Computed values

h-BN by r2SCAN+rVV10 -> shear modulus 100 GPa, Young modulus 245 GPa [experimental value: Young's modulus 35 GPa (hexagonal, ceramic, hot-pressed, perpendicular direction); BN (zincblende, F-43m): shear modulus 399 GPa (single crystal, Brillouin scattering)]
Mn2BPN4 (I-4), temperature: 300 by DFT-r2SCAN (remark: without scattering by spins) -> κL along the highest-κ direction at room temperature (r2SCAN, BTE) 45.85 W m⁻¹ K⁻¹, r2SCAN-BTE orientationally averaged lattice thermal conductivity at room temperature in the isotopically pure limit 44.77 W m⁻¹ K⁻¹, lattice thermal conductivity along the a axis at room temperature from the Boltzmann transport equation with r2SCAN 45.85 W m⁻¹ K⁻¹, lattice thermal conductivity along the b axis at room temperature (BTE, r2SCAN) 45.85 W m⁻¹ K⁻¹, lattice contribution to the c-axis thermal conductivity at room temperature from Boltzmann transport theory at the r2SCAN level 42.30 W m⁻¹ K⁻¹
Be4TeSe3 (I-42m) by r2SCAN+rVV10 -> shear modulus 53 GPa, Young modulus 128 GPa
rock-salt GeAs by DFT-r2SCAN -> magnetic moment 0.00 Bohr magnetons per atom
AlZnNaS3 (Cc) by DFT-r2SCAN -> total (electronic + ionic) dielectric constant 7.2
Mn3CoB4 (Pm) by phonons alone in PBEsol, with the spins held in order, at 300 K -> electron MFP for e-ph scattering ℓe-ph(300 K) 3.2 nm, resistivity due to electron-phonon scattering at room temperature 60.00 micro-ohm cm
Lu3Pb2Li3Te8 (P2/m) by r2SCAN+rVV10 -> atomic volume 29.8 Å³/atom
Cd2GaAlSb2Te2 (Pm), bands: hse06, direction: fastest, kelvin: 300, field: 100, length: 50, height: 0.6 by ensemble Monte Carlo (on r2SCAN's valleys corrected by HSE06, with an input set by hand) (remark: with an input chosen by hand) -> average electron transit velocity for the first 50 nm traveled in a 100 kV/cm field 5.06 10⁷ cm/s, electron drift mobility in the field direction from Monte Carlo simulation 3000 cm²/Vs
DyHS (P-6m2) by r2SCAN+rVV10 -> formation energy per atom -1.84 eV per atom
PtCa2O4 (Pbam) by DFT-r2SCAN -> atomic volume 12.5 Å³/atom
Sn2PbBaO6 (R3) by r2SCAN+rVV10 -> atomic volume 13.8 Å³/atom
Al7Sb9(311) surface (F-43m) by r2SCAN+rVV10 -> surface formation energy 0.63 J/m²
WAl6Ba4O16(112) surface (I-4m2) by DFT-r2SCAN -> surface formation energy 1.17 J/m²
Ga3La2NaGeAs4O2 (P21/m) by DFT-HSE06 -> magnetic moment 0.00 Bohr magnetons per atom
Bi3SrBa6F8(102) surface (P4/mmm) by DFT-PBEsol -> workfunction 2.33 eV
SnBe2SiP4 (P-4m2) by DFT-r2SCAN -> density 3.28 g/cm³, E_compound − E_competing phases 35 meV/atom, cohesive energy 3.98 eV per atom
ScZnCsS3 (Pnma) by r2SCAN+rVV10 -> formation energy per atom -1.67 eV per atom
Al2O3 (Cm) by DFT-HSE06 -> total (electronic + ionic) dielectric constant 7.5 [experimental value: Al2O3 (α, corundum, R-3c): static permittivity 9.5 (at 1 MHz)]
Tl4TiSnO6 (Pmn21), temperature: 300 by r2SCAN+U -> lattice thermal conductivity along the most conductive direction at room temperature (BTE, r2SCAN+U) 1.31 W m⁻¹ K⁻¹, average lattice thermal conductivity of the isotopically pure crystal at room temperature (BTE, r2SCAN+U) 0.87 W m⁻¹ K⁻¹, four-phonon contribution to the total scattering rate of heat-carrying phonons at room temperature (BTE, r2SCAN+U) 21.2 %, MFP above which phonons contribute half of κL at room temperature from the Boltzmann transport equation with r²SCAN+U 5.1 nm, a-axis lattice thermal conductivity κ_lat at room temperature (r2SCAN+U, phonon BTE) 1.31 W m⁻¹ K⁻¹, b-axis lattice thermal conductivity κl at room temperature from Boltzmann transport theory at the r²SCAN+U level 0.57 W m⁻¹ K⁻¹
Tl2GaGe2Si2BO12 (C2/c) by DFT-r2SCAN -> formation energy per atom -2.17 eV per atom
Ga3BN4 (Cm) by DFT-HSE06 -> magnetic moment 0.00 Bohr magnetons per atom
C40 NbSi2 by r2SCAN, with independent particles -> 365 nm k value of the film 2.60, real part of the film's complex refractive index at 365 nm 3.96
Fe2GeS4 (I-42m) by DFT-HSE06 -> calculated band gap 2.57 eV [experimental value: Fe2GeS4 (Pnma): band gap 1.36 eV (direct)]
YCsO2 (P63/mmc) by r2SCAN+rVV10 -> highest Γ-point phonon frequency without LO–TO splitting 504 cm-1, frequency ω of the phonon with the highest infrared intensity 244 cm-1, fraction of the total IR intensity in the strongest line 71 %, maximum IR mode intensity 2047 km/mol per formula unit, volume-normalized sum of all IR mode intensities 39.47 km/mol per Å³
Ga2Se5 (I4/m) by HSE06+D3 -> formation energy per atom -0.46 eV per atom
VW (Cmmm), (001) surface by DFT-PBEsol -> surface formation energy 3.22 J/m²
CuCaGe3 (P2/m) by DFT-r2SCAN -> magnetic moment 0.00 Bohr magnetons per atom
Tb5S7 (C2/m) by r2SCAN+rVV10, from the Fermi surface -> ⟨ħω_p⟩ 2.21 eV
BeIrB (Pnma) by DFT-HSE06 -> formation energy per atom -0.40 eV per atom
Al2CN (P-4m2) by G₀W₀@r2SCAN -> λ_IMFP of electrons at an energy of 5 eV (G0W0) 5.0 nm, τh at 2 eV (G₀W₀) 4.1 fs, G0W0 hole inelastic mean free path at 2 eV 1.5 nm
BiAgBa2 (Fm-3m), element: Ag by r2SCAN+rVV10, harmonic -> r2SCAN rms vibrational amplitude of Ag per Cartesian direction at 298 K 0.184 Å
BaCu2SnTe2Se2 (P3121) by r2SCAN+rVV10 -> formation energy per atom -0.73 eV per atom